[LDA] BaSi (Cmcm, No. 63), (001) slab, 10.2 Å slab: work function Φ = 2.25 eV
[r²SCAN] ordered Sc0.75In0.25N (P4/mmm, No. 123): calculated widest gap in the density of states around EF = 0.728 eV, calculated energy separation between the highest filled and lowest empty states = 0.728 eV
[GGA-PBEsol] tetragonal SnP, (100) slab, 5.7 Å slab: electronic DOS in a window of about ±0.2 eV centered on the Fermi energy = 0.694 states/eV per atom
[GGA-PBE] galena (PbS), neutral sulfur vacancy (V_S), 32-atom simulation cell, S-rich chemical potentials: formation enthalpy = 2.07 eV
[GGA-PBE] ThCr2Si2-type SrCo2P2 (I4/mmm), (101) surface, 3.5 Å film: work function Φ = 4.49 eV
[GGA-PBE] GeCSi6 (R3, No. 146), gallium replacing germanium (Ga_Ge), 1/4 substitution: cell parameter a = 8.933 Å, unit-cell parameter c = 5.558 Å, average distance from the impurity site to the 4 nearest atoms = 2.305 Å, per-atom volume change ΔV/V0 = -0.236 %
[r²SCAN] AlN (F-43m): volume per atom = 10.4 Å3/atom; vs measured: AlN (P63mc): volume 10.43 Å³/atom (diffraction)
[PBE+D3(BJ)] ZnF2 (P6222): hole effective mass mh* harmonically averaged over directions = 2.083 mₑ